Calculated properties

Calculations on monoclinic Li4IrO5 (space group C2/c, #15) with DFT (r2SCAN) yield a mean atomic volume of 8.6 Å³ per atom.
With hybrid DFT (HSE06), we obtain for rutile SnO2 (space group P42/mnm, #136) a mean atomic volume of 12.0 Å³ per atom. When SnO2 (P42/mnm) is measured, the volume is 11.92 Å³/atom (diffraction).
With r2SCAN+U, we obtain for CeMn2O6 (space group P-31m) a mean atomic volume of 11.4 Å³ per atom.
Calculations on Si (space group P6122) with DFT (r2SCAN) yield a mean atomic volume of 21.9 Å³ per atom. In experiments on Si (Fd-3m), the volume is 20.02 Å³/atom (diffraction).
Calculations on monoclinic Cu2CdO4 (space group P2/c, #13) with r2SCAN+rVV10 yield a mean atomic volume of 12.0 Å³ per atom.
Calculations on chalcopyrite CdGeAs2 (space group I-42d) with DFT (r2SCAN) yield a mean atomic volume of 25.3 Å³ per atom.
With r2SCAN+U, we obtain for tetragonal MnAuCl5 (space group I4, #79) a mean atomic volume of 36.9 Å³ per atom.
Calculations on orthorhombic CoAlSi (space group Pnma, #62) with DFT (r2SCAN) yield a mean atomic volume of 13.1 Å³ per atom.